Calculated properties

| Crystal | Space group | Case | Functional | Remark | Calculated bandgap [eV] | experiment |
|---|---|---|---|---|---|---|
| tetragonal BaTiO3 | P4mm | - | GW (G0W0@PBE) | - | 3.29 | band gap 3.1 eV (single crystal) |
| AlGaIn₄N₆ | Cm | - | mBJ+SOC | - | 1.68 | - |
| PbNiC | F-43m | - | DFT (PBEsol) | - | 0.00 | - |
| CSi9 | I-4m2 | - | PW91 | - | 0.00 | - |
| NiMn₃F₈ | P-42m | - | DFT (PBE) | - | 0.00 | - |
| HgPbSe₂ | P-6m2 | - | PBEsol0 | - | 0.72 | - |
| Na₂H₃CO₄F | P2₁/m | (010) plane strained biaxially by +2%, remaining dimensions unchanged | HSE06@PBE | - | 6.99 | - |
| MoB | I41/amd | +3% biaxial strain in the (100) plane | WC | - | 0.00 | unstrained MoB (α, I41/amd): band gap 0 eV (metallic, no gap) |
| HfSnS₂Se₂ | - | isolated sheet | r2SCAN meta-GGA | doubtful: the gap is so narrow that the bands may be crossed or inverted | 0.07 | - |
| GeSi11 | Pmm2 | +3% uniaxial strain along [010] | optB88-vdW | - | 0.49 | - |
| ZnMg₆S₇ | R-3m | - | DFT (PBE) | - | 1.86 | - |
| Ge₃Hf₃N₈ | P-6 | - | HSE06 hybrid DFT | - | 2.87 | - |
| cubic barium metastannate | Pm-3m | - | DFT (PBEsol) | - | 0.84 | band gap 3.1 eV (perovskite) |
| Cu2InAlO4 | P-3m1 | - | HSE06 hybrid DFT | - | 2.06 | - |
| TeMoO₆ | P4mm | - | PW91 | - | 0.27 | - |
| rutile hafnium(IV) oxide | - | - | r2SCAN meta-GGA | - | 4.53 | HfO2 (monoclinic, P21/c): band gap 5.54 eV (single crystal, optical measurement quoted from earlier work) |